At the LDA level, TiVO4 (Cmmm, #65) shows a magnetization M of 0.2 μB per atom. At the r²SCAN level, the (11-20) face of ordered Cd0.5Hg0.5S0.5Te0.5 (R3m, #160) (4.4 Å film) shows an ionisation energy of 5.7 eV. According to AM05, the F_O defect (site 2 of 3) in Ta2O5 (Pmmn, #59) (5% F) (remark: doubtful) has a total magnetic moment per cell of 0.158 Bohr magnetons and a largest local spin magnetic moment μ_spin of 0.049 Bohr magnetons. Experiment gives CdTe (zinc blende, F-43m) an electron affinity of 4.3 eV. At the PBEsol level, the (110) face of zincblende CdTe (9.2 Å film) shows an electron affinity (EA) of 3.8 eV. At the PBE+SOC level, a (110) slab of Cs (about 8 Å thick, with Ba for the outermost Cs) shows a DOS within ~0.2 eV of EF of 1.045 states/eV per atom. At the r²SCAN level, PtSn4 (Ccce, #68) (remark: doubtful) shows a DOS within ~0.4 eV of EF of 0.352 states/eV per atom. According to PBE, the neutral N_i defect in Ta5NbN6 (Cm, #8) (24-atom cell) has a DOS within ~0.4 eV of EF of 0.101 states/eV per atom. According to LDA, InGaNSb (P3m1, #156) (remark: doubtful) has an average band velocity magnitude at EF of 3.893 10⁵ m/s. Measurements on GeS (orthorhombic (GeS-type, Pnma)) find an ionisation energy of 5.7 eV (photoemission). At the PBE0@PBE level, a two-dimensional (2D) nanosheet of alpha-GeS (1 layer) shows an ionisation energy of 5.7 eV. At the HSE06 level, the neutral V_As defect (site 2 of 3) in ordered AlP0.2As0.6Sb0.2 (Imm2, #44) (30-atom cell) (remark: doubtful: the moment doesn't fit the electron count, so bands are partly filled on this k-mesh) shows a theoretical widest gap in the density of states around EF of 0.551 eV, a theoretical ε(lowest unoccupied) − ε(highest occupied) of 0.000 eV, a total magnetic moment per cell of 0.500 Bohr magnetons and a largest local spin magnetic moment μ_spin of 0.029 Bohr magnetons. According to PBE, Ti2InN3 (P-3m1, #164) has a DOS within ~0.2 eV of EF of 0.302 states/eV per atom. According to PBEsol, the (11-20) surface of CuPt-ordered InGaAs2 (R3m) (12.5 Å film) has an ionisation energy of 4.9 eV.